monoclinic Ge₃SSeTe (Cm) by HSEsol → calculated Eg (direct) 0.264 eV
rhombohedral ZnSnAsSb (11-20) (R3m), 4.3 Å thick film by rev-vdW-DF2 → calculated Eg (direct) 0.981 eV
tetragonal PbSbO₂Br (I4mm) by PBE → calculated Eg (direct) 2.118 eV [experimental value: PbSbO2Br (alloy, I4/mmm): band gap 2.67 eV (UV/Vis diffuse reflectance)]
cubic SrH₂ (111) (Fm-3m), 16.9 Å thick film by HSE06@PBE → calculated Eg (direct) 3.786 eV
beta-GaSe (P63/mmc) by HSE06 → calculated Eg (direct) 1.711 eV [experimental value: smallest direct gap 1.97 eV (powder, diffuse reflectance)]
orthorhombic In₃PAsSb (010) (Imm2), 10.9 Å thick film by WC → calculated Eg (direct) 0.546 eV
tetragonal SrZnPF (100) (P4/nmm), 8.1 Å thick film by PBE0@PBE → calculated Eg (direct) 2.731 eV
zincblende MgTe (110), 11.5 Å thick film by PBE → calculated Eg (direct) 2.478 eV [experimental value: bulk MgTe (F-43m): band gap 3.6 eV]
SnO (Pmn21), sheet, 1 layer by HSEsol → calculated Eg (direct) 3.693 eV [experimental value: bulk SnO (P4/nmm): smallest direct gap 2.27 eV]
monoclinic Mo₂S₃Se (C2/m), two-dimensional structure, 2-layer slab by HSE06@PBE → calculated Eg (direct) 1.967 eV
monoclinic B₃Al₂As₅ (100) (C2), 16.5 Å thick film by HSE06@PBE → calculated Eg (direct) 1.473 eV
orthorhombic GeS, two-dimensional structure, 2-layer slab by PBE0@PBE → calculated Eg (direct) 2.793 eV [experimental value: bulk GeS (Pnma): smallest direct gap 1.7 eV (single crystal, 20 K, photoreflectance)]